orthorhombic GeSeTe [Pmm2] was studied in rVV10, where its cell volume per atom equals 29.7 A^3/atom. orthorhombic GaInSe2 [Imm2] was studied in HSE06+D3, where its cell volume per atom equals 27.6 A^3/atom. Within HSE, orthorhombic silver aluminum sulfide (AgAlS2) [Fdd2] is found to have a cell volume per atom of 21.4 A^3/atom. As measured, AgAlS2 (P3m1) has a volume of 18.14 Å³/atom (diffraction). Within WC, monoclinic NbTaAl2O8 [P2] is found to have a cell volume per atom of 10.1 A^3/atom. Within GGA-PBEsol, orthorhombic RuFeScCP [Cmc21] is found to have a cell volume per atom of 12.5 A^3/atom. SnO2 [I41/amd] was studied in r²SCAN, where its cell volume per atom equals 28.8 A^3/atom. Experiment gives SnO2 (P42/mnm) a volume of 11.91 Å³/atom (diffraction). Within PET-OMAD-S+D3(BJ) (machine-learned potential), CsRb2Na15As6 [P31m] is found to have a cell volume per atom of 26.3 A^3/atom. rhombohedral InTi2N [R-3m] was studied in GGA-PBEsol, where its cell volume per atom equals 14.1 A^3/atom. UN [Fm-3m] was studied in LDA, where its cell volume per atom equals 13.7 A^3/atom. In the lab, it shows a volume of 14.62 Å³/atom (diffraction). Within GGA-PBEsol, rhombohedral W2V6TiTa3 [R3m] is found to have a cell volume per atom of 15.1 A^3/atom. Within HSEsol, TiNiAl5 [P4/mmm] is found to have a cell volume per atom of 14.9 A^3/atom. triclinic RbSbS2 [P-1] was studied in HSE, where its cell volume per atom equals 31.3 A^3/atom. In the lab, RbSbS2 (P1) shows a volume of 29.52 Å³/atom (diffraction). Within r2SCAN+D3(BJ), AgCuIn2Se4 [I-42m] is found to have a cell volume per atom of 25.8 A^3/atom. Within GGA-PBEsol, monoclinic Ga2MgPt2 [Cm] is found to have a cell volume per atom of 16.7 A^3/atom. Within SG4, BaPbRu2O6 [P3m1] is found to have a cell volume per atom of 14.4 A^3/atom. Within GGA-PBEsol, orthorhombic WMoGe2Si2 [Amm2] is found to have a cell volume per atom of 14.1 A^3/atom. hexagonal In2SeS [P63mc] was studied in r2SCAN+D3(BJ), where its cell volume per atom equals 28.0 A^3/atom. Within r²SCAN, orthorhombic Nb2Ta [Cmmm] is found to have a cell volume per atom of 18.0 A^3/atom. Within PET-MAD-S 1.6 (machine-learned potential), orthorhombic ZnCuRbS2 [Cmme] is found to have a cell volume per atom of 23.2 A^3/atom. Within GGA-PBEsol, orthorhombic GaBiO3 [Pnma] is found to have a cell volume per atom of 11.7 A^3/atom. Within HSE, MgPbS2 [C2/m] is found to have a cell volume per atom of 22.0 A^3/atom. Within GGA-PBEsol, orthorhombic Fe2UCSi [Cmcm] is found to have a cell volume per atom of 12.5 A^3/atom. rhombohedral RuCuLiBr6 [R3] was studied in LDA, where its cell volume per atom equals 22.2 A^3/atom. monoclinic CoLaC2 [Cc] was studied in r²SCAN, where its cell volume per atom equals 13.5 A^3/atom. tetragonal Sn8NiCoPd2 [I4/mmm] was studied in r²SCAN, where its cell volume per atom equals 21.2 A^3/atom. tetragonal NiPtCo3Fe5 [P4mm] was studied in r²SCAN, where its cell volume per atom equals 12.0 A^3/atom. Within r2SCAN+D3(BJ)-ATM, tetragonal ZnLiKTe2 [I-4m2] is found to have a cell volume per atom of 28.0 A^3/atom. Within HSE, monoclinic Ni5Pd2Co2 [C2/m] (remark: doubtful: the cell isn't fully relaxed) is found to have a cell volume per atom of 12.7 A^3/atom. Within GGA-PBEsol, TiAlCoCu2 [Cmcm] is found to have a cell volume per atom of 12.3 A^3/atom. Within r²SCAN, monoclinic Ga7AlC6 [Pm] is found to have a cell volume per atom of 12.2 A^3/atom. tetragonal Bi6O8ICl [I4/mmm] was studied in GGA-PBEsol, where its cell volume per atom equals 18.1 A^3/atom. rhombohedral ScGaO3 [R3c] was studied in GGA-PBEsol, where its cell volume per atom equals 10.6 A^3/atom.